DFT results

| compound | symmetry | case | functional | computed energy gap [eV] | experiment |
|---|---|---|---|---|---|
| Ir2CuZn4 | Cmmm | on the lattice of Ir2AuZn4 | BLYP | 0.00 | - |
| MgZrSe2 | #194 | - | evGW0@r2SCAN | 0.73 | - |
| wolframite-type GaTaO4 | P2/c | +1.2% biaxial strain in the (001) plane | evGW@r2SCAN | 5.99 | unstrained GaTaO4 (P2/c): band gap = 4.61 eV (powder, diffuse reflectance) |
| Zn3Al2Te6 | #146 | - | GGA-PBEsol | 1.62 | - |
| SrCaAu2P2 | P-3m1 | - | LDA (VWN) | 0.00 | - |
| RhSb | #198 | - | HSE | 0.00 | - |
| Ga4In2N2SbAs3 | P1 | - | GGA-PBEsol | 0.00 | - |
| ordered Al1.5Ga0.5YN3 | #187 | - | DSH | 2.34 | - |